Ba3PbBi6Se13 (P21/m): theory against experiment

Volume. Experiment gives 29.56 Å³/atom (diffraction). Calculations give 30.09 Å³/atom with r²SCAN+rVV10.

Density. Experiment gives 7.081 g/cm³ (monoclinic, 168 K, X-ray density from cell). Calculations give 6.96 g/cm³ with r²SCAN+rVV10.